HSE06 run on wurtzite zinc telluride (space group #186) finished: computed band gap Eg = 2.26 eV [experiment: ZnTe (P63mc): band gap = 2.3 eV (nanostructure, micro-photoluminescence of single nanowires at room temperature)]
r2SCAN run on CoSn8 intermetallic (space group #189) finished: computed band gap Eg = 0.00 eV
r2SCAN run on IrRhNi2Al4 intermetallic (space group #123), (110)-oriented surface, 4.1 Å film finished: computed band gap Eg = 0.00 eV
HISS run on TiAu8 intermetallic (space group #139) finished: computed band gap Eg = 0.00 eV
HSE06 run on BaMgSi (barium magnesium silicide) (space group #62), (010)-oriented surface, 9.5 Å film finished: computed band gap Eg = 0.53 eV
PBEsol+DMFT run on monoclinic vanadium ditelluride (space group #12), sheet, 2 layers finished: computed band gap Eg = 0.00 eV
r2SCAN run on tellurium (Te) (space group #221), (111)-oriented surface, 9.1 Å film finished: computed band gap Eg = 0.00 eV [experiment: bulk Te (hexagonal, P3121): band gap = 0.33 eV]
HISS+SOC run on ordered Sb2SSe0.5Te1.5 (space group #8), sheet, 1 layer finished: computed band gap Eg = 1.17 eV